How well do first-principles methods describe NaLi2BP2O8 (P-1)?

Density. Experiment gives 2.684 g/cm³ (triclinic, single crystal, from X-ray cell). Calculations give 2.73 g/cm³ with r²SCAN+rVV10 and 2.69 g/cm³ with DFT-r2SCAN.

Volume. Measurements give 10.50 Å³/atom (293 K, diffraction). Calculations give 10.48 Å³/atom with DFT-r2SCAN and 10.32 Å³/atom with r²SCAN+rVV10.